Within PBE, U4Os7Si6 (No. 229) is found to have a net magnetic moment μ of 0.14 μB per atom. Within PBEsol+DMFT at 600 K with a fixed double counting, Mn4Co3Al (Im-3m) (double counting: fixed, kelvin: 600) is found to have a magnetic-ion character at the poorer band edge in DMFT, set to 0 if gapless or if a wide band determines the gap of 0.0 %. Sb2O5 (antimonic oxide) (No. 15) was studied in r2SCANh, where its net magnetic moment μ equals 0.00 μB per atom. Within r²SCAN, K2Sr(O2)2 (No. 122) is found to have a r2SCAN high-frequency relative permittivity of 2.57. Within r²SCAN, BaCdTl (No. 189) is found to have a mean atomic volume of 33.0 Å^3/atom. NaMgN (Pbcm) was studied in r²SCAN, where its net magnetic moment μ equals 0.00 μB per atom. CaNi(TeO3)2 (No. 15) was studied in r2SCAN+U (remark: the magnetic order is undecided), where its net magnetic moment μ equals 0.00 μB per atom. Within r2SCAN+rVV10, AgHg4O4Cl (No. 15) is found to have a formation energy of -0.43 eV/atom. Within r²SCAN, Li2MgBeH6 (No. 2) is found to have a ρ of 0.99 g/cc, an energy above the convex hull of competing phases of 49 meV per atom and a cohesive energy of 2.55 eV/atom. Within r2SCAN+U+rVV10, KMnO2 (No. 11) is found to have a formation energy of -1.96 eV/atom. Within r²SCAN, KCuVO4 (No. 15) is found to have a ρ of 3.40 g/cc and a cohesive energy of 4.94 eV/atom. EuTa4C4N (No. 160) was studied in r²SCAN, where its ρ equals 13.07 g/cc, its energy above the convex hull of competing phases equals 50 meV per atom, its cohesive energy equals 7.68 eV/atom and its density of states at the Fermi energy equals 0.34 per eV per atom. Within r2SCAN+rVV10, Tl2BaTe2 (R-3m) is found to have a ρ of 5.98 g/cc and a cohesive energy of 3.35 eV/atom. Within r²SCAN, UAl2C2 (No. 164) is found to have a formation energy of -0.28 eV/atom. Within PBE, Tm2Ag5In (No. 166) (no spin) is found to have a G-modulus of 17 GPa and an elastic modulus (E) of 46 GPa. LaLu3S4 (No. 139) was studied in r²SCAN, where its K0 equals 102 GPa. Within r²SCAN, ThIF3 (P-6m2) is found to have a ρ of 6.38 g/cc, an energy above the convex hull of competing phases of 161 meV per atom and a cohesive energy of 5.49 eV/atom. ScTiIn2 (No. 123) was studied in r²SCAN, where its G-modulus equals 54 GPa and its elastic modulus (E) equals 133 GPa. Pt2AgAu (No. 166) was studied in r²SCAN, where its mean atomic volume equals 16.2 Å^3/atom. Within r²SCAN, Li2BeGeO4 (No. 121) is found to have a mean atomic volume of 9.1 Å^3/atom. CuMnF4 (P21/c) was studied in HSE06, where its net magnetic moment μ equals 0.67 μB per atom. When ScF3 (Pm-3m) is measured, the formation enthalpy is -1629.2 kJ/mol (298 K). Within r2SCAN+rVV10, ScF3 (Pm-3m) is found to have a formation energy of -4.27 eV/atom. Within r²SCAN, GeReO4 (No. 13) is found to have a mean atomic volume of 9.9 Å^3/atom. In the lab, Er2O2Se (P-3m1) shows a volume of 16.79 Å³/atom (diffraction). Er2O2Se (erbium oxyselenide) (No. 164) was studied in r²SCAN, where its mean atomic volume equals 16.7 Å^3/atom. Measurements on La2NiO4 (Cmce) find a Néel temperature of 320 K (roughly, in a field of 1 T, by SQUID magnetometry, on a single crystal). La2NiO4 (Cmce) (transition: Néel) was studied in r2SCAN+U fit to orders, Monte Carlo, where its Néel temperature TN from a fit to the energies of magnetic orderings equals 174 K. K2TeO4 (potassium tellurate(VI)) (No. 227) was studied in HSE06, where its calculated direct gap Eg^dir equals 4.68 eV. Within r2SCAN+rVV10, MnVO3 (No. 148) is found to have a maximum atomic magnetic moment μ_max of 3.89 μB and a magnetisation μ0M of 0.00 T. Ba2Sr2Cu3FeO8 (No. 115) was studied in r²SCAN, where its maximum altermagnetic splitting ΔE_max equals 0.27 eV and its average AM spin splitting equals 0.044 eV. wurtzite boron nitride was studied in vdW-DF-cx, where its net magnetic moment μ equals 0.00 μB per atom. MgScAlO4 (No. 160) was studied in r²SCAN, where its mean atomic volume equals 10.8 Å^3/atom. Fe3Co (No. 123) was studied in r²SCAN, where its formation energy equals -0.12 eV/atom. Within PBE, ThIrAs (Pnma) (no spin) is found to have a formation energy of -1.06 eV/atom.